According to r2SCAN, hexagonal WO3 in P6/mmm has an elastic modulus C33 of 609.4 GPa, an elastic modulus C44 of 63.64 GPa, a VRH Poisson's ratio of 0.241, a polycrystalline longitudinal sound velocity of 7.452 km s⁻¹, an aggregate shear-wave velocity VS of 4.351 km s⁻¹ and a Debye temperature from elastic constants of 581.6 K. When WO3 (phase not stated) is measured, the Debye temperature is 380 K (1 to 55 K, calorimetric, heat capacity).
At the PBE level, wurtzite AlN in P63mc shows an elastic modulus C33 of 352.3 GPa and an elastic modulus C44 of 111.5 GPa. When it is measured, the C33 is 395 GPa (wurtzite) and the C44 is 125 GPa (wurtzite, 298 K).
According to r2SCAN, Al₃As₂Sb in P3m1 has an elastic modulus C33 of 138.8 GPa, an elastic modulus C44 of 34.85 GPa, a VRH Poisson's ratio of 0.254, an estimated Vickers hardness (empirical correlation) of 6.001 GPa, a polycrystalline longitudinal sound velocity of 5.554 km s⁻¹ and an aggregate shear-wave velocity VS of 3.191 km s⁻¹.
According to PBEsol, MgZnTe2 in R3m has an elastic modulus C33 of 75.77 GPa and an elastic modulus C44 of 13.06 GPa.
According to LAK, trigonal As₂Mg₃ has an elastic modulus C33 of 105.7 GPa, an elastic modulus C44 of 21.55 GPa, a VRH Poisson's ratio of 0.324, a polycrystalline longitudinal sound velocity of 5.069 km s⁻¹, an aggregate shear-wave velocity VS of 2.587 km s⁻¹ and a Debye temperature from elastic constants of 310.9 K.
According to PBE, BaO₆PbSn₂ in P4/mmm has an elastic modulus C33 of 254.3 GPa and an elastic modulus C44 of 80.72 GPa.
At the AM05 level, GeHfO₄ in I-4m2 shows an elastic modulus C33 of 263.4 GPa, an elastic modulus C44 of 45.81 GPa, a VRH Poisson's ratio of 0.354, a polycrystalline longitudinal sound velocity of 6.197 km s⁻¹, an aggregate shear-wave velocity VS of 2.947 km s⁻¹ and a Debye temperature from elastic constants of 426.9 K.
According to PBE, BaCaO₆Sn₂ in P4/mmm has an elastic modulus C33 of 267.6 GPa, an elastic modulus C44 of 70.02 GPa, a VRH Poisson's ratio of 0.257, a polycrystalline longitudinal sound velocity of 6.410 km s⁻¹, an aggregate shear-wave velocity VS of 3.664 km s⁻¹ and a Debye temperature from elastic constants of 502.3 K.
At the PBE level, MgPb in R-3m (fixed InPb cell) shows an elastic modulus C33 of 23.37 GPa, an elastic modulus C44 of 3.50 GPa, a VRH Poisson's ratio of 0.366, a polycrystalline longitudinal sound velocity of 2.218 km s⁻¹, an aggregate shear-wave velocity VS of 1.018 km s⁻¹ and a Debye temperature from elastic constants of 110.0 K.
According to PBE, Cd₂SeTe in P-4m2 has an elastic modulus C33 of 50.12 GPa, an elastic modulus C44 of 18.67 GPa, a VRH Poisson's ratio of 0.347, a polycrystalline longitudinal sound velocity of 3.274 km s⁻¹, an aggregate shear-wave velocity VS of 1.584 km s⁻¹ and a Debye temperature from elastic constants of 165.1 K.
According to PBEsol, Al₃As₂P in P3m1 (fixed Ga₃PAs₂ cell) has an elastic modulus C33 of 154.1 GPa, an elastic modulus C44 of 36.39 GPa, a VRH Poisson's ratio of 0.282, a polycrystalline longitudinal sound velocity of 6.408 km s⁻¹, an aggregate shear-wave velocity VS of 3.531 km s⁻¹ and a Debye temperature from elastic constants of 419.5 K.
According to r2SCAN, chalcopyrite As₂MgSi in I-42d has an elastic modulus C33 of 77.65 GPa, an elastic modulus C44 of 47.83 GPa, a VRH Poisson's ratio of 0.289, a polycrystalline longitudinal sound velocity of 5.530 km s⁻¹, an aggregate shear-wave velocity VS of 3.014 km s⁻¹ and a Debye temperature from elastic constants of 350.0 K.
According to PBE, wurtzite AsGa in P6₃mc has an elastic modulus C33 of 136.6 GPa, an elastic modulus C44 of 31.63 GPa, a VRH Poisson's ratio of 0.240, an estimated Vickers hardness (empirical correlation) of 5.860 GPa, a polycrystalline longitudinal sound velocity of 4.758 km s⁻¹ and an aggregate shear-wave velocity VS of 2.784 km s⁻¹. Experiment gives AsGa (F-43m) a Poisson's ratio of 0.24, a Knoop hardness of 750 kgf/mm² (50 g load), a longitudinal speed of sound of 5.2 km/s (293 K) and a transverse speed of sound of 3.35 km/s (single crystal, 300 K, piezoelectrically active shear mode).
According to PBE, WC-type NV has an elastic modulus C33 of 890.3 GPa and an elastic modulus C44 of 267.2 GPa.
At the PBE+D3(BJ) level, Al4TeSeS2 in P3m1 (on the lattice of Ga4TeSeS2) shows an elastic modulus C33 of 43.37 GPa and an elastic modulus C44 of 12.74 GPa.
According to PBEsol, wurtzite CdSe has an elastic modulus C33 of 82.22 GPa, an elastic modulus C44 of 12.77 GPa, a VRH Poisson's ratio of 0.370, a polycrystalline longitudinal sound velocity of 3.574 km s⁻¹, an aggregate shear-wave velocity VS of 1.623 km s⁻¹ and a Debye temperature from elastic constants of 178.9 K. In experiments on CdSe (P63mc), the C33 is 84.5 GPa (at room temperature, on a single crystal), the C44 is 13.4 GPa (hexagonal, single crystal, 298 K), the Poisson's ratio is 0.37, the longitudinal speed of sound is 3.63 km/s, the transverse speed of sound is 1.54 km/s (300 K) and the Debye temperature is 181 K.
At the PBEsol level, Mg₂SSe in P3m1 shows an elastic modulus C33 of 73.38 GPa, an elastic modulus C44 of 15.30 GPa, a VRH Poisson's ratio of 0.361, a polycrystalline longitudinal sound velocity of 5.205 km s⁻¹, an aggregate shear-wave velocity VS of 2.426 km s⁻¹ and a Debye temperature from elastic constants of 281.0 K.
At the LDA level, In2AlPSb2 in I-4m2 shows an elastic modulus C33 of 83.00 GPa, an elastic modulus C44 of 36.98 GPa, a VRH Poisson's ratio of 0.281, an estimated Vickers hardness (empirical correlation) of 4.367 GPa, a polycrystalline longitudinal sound velocity of 4.314 km s⁻¹ and an aggregate shear-wave velocity VS of 2.381 km s⁻¹.
At the PBE level, 6H-SZn shows an elastic modulus C33 of 132.4 GPa, an elastic modulus C44 of 28.56 GPa, a VRH Poisson's ratio of 0.294, a polycrystalline longitudinal sound velocity of 5.323 km s⁻¹, an aggregate shear-wave velocity VS of 2.875 km s⁻¹ and a Debye temperature from elastic constants of 351.0 K. Measurements on SZn (F-43m) find a Poisson's ratio of 0.32 (295 K, Voigt-Reuss-Hill average of measured elastic constants). Measurements on SZn (sphalerite, F-43m) find a transverse speed of sound of 2.56 km/s (mean value for mineral). Measurements on SZn (β (cubic), F-43m) find a Debye temperature of 340 K (single crystal). Measurements on SZn (β, F-43m) find a longitudinal speed of sound of 5.51 km/s.
At the LDA level, epsilon-NTa in P-62m shows an elastic modulus C33 of 731.6 GPa, an elastic modulus C44 of 213.3 GPa, a VRH Poisson's ratio of 0.255, a polycrystalline longitudinal sound velocity of 6.471 km s⁻¹, an aggregate shear-wave velocity VS of 3.712 km s⁻¹ and a Debye temperature from elastic constants of 552.0 K.
At the PBE+D3(BJ) level, β-ClCu shows an elastic modulus C33 of 86.01 GPa, an elastic modulus C44 of 7.68 GPa, a VRH Poisson's ratio of 0.431, a polycrystalline longitudinal sound velocity of 3.981 km s⁻¹, an aggregate shear-wave velocity VS of 1.386 km s⁻¹ and a Debye temperature from elastic constants of 175.4 K. Measurements on ClCu (F-43m) find a Debye temperature of 180 K (from elastic constants, from measured elastic constants with the piezoelectric term). Measurements on ClCu (zincblende, F-43m) find a Poisson's ratio of 0.396 (Hill average from single-crystal stiffnesses, ultrasonic pulse), a longitudinal speed of sound of 3.512 km/s (Hill average from single-crystal stiffnesses, ultrasonic pulse) and a transverse speed of sound of 1.456 km/s (Hill average from single-crystal stiffnesses, ultrasonic pulse).
At the PBE+D3 level, cadmium thiogallate (CdGa₂S₄) shows an elastic modulus C33 of 55.65 GPa, an elastic modulus C44 of 33.54 GPa, a VRH Poisson's ratio of 0.279, a polycrystalline longitudinal sound velocity of 4.249 km s⁻¹, an aggregate shear-wave velocity VS of 2.352 km s⁻¹ and a Debye temperature from elastic constants of 275.4 K. Experimentally, CdGa2S4 (phase not stated) has a Debye temperature of 373 K (80 K, calorimetric, effective value from heat capacity at the stated temperature).
According to r2SCAN+rVV10, anti-K2NiF4-type Ca₄OSb₂ (fixed Ca₄Bi₂O cell) has an elastic modulus C33 of 85.06 GPa, an elastic modulus C44 of 31.81 GPa, a VRH Poisson's ratio of 0.203, a polycrystalline longitudinal sound velocity of 5.002 km s⁻¹, an aggregate shear-wave velocity VS of 3.055 km s⁻¹ and a Debye temperature from elastic constants of 338.6 K.
At the PBEsol level, Al₂AsSb in R3m (under 2 GPa) shows an elastic modulus C33 of 129.8 GPa and an elastic modulus C44 of 28.87 GPa.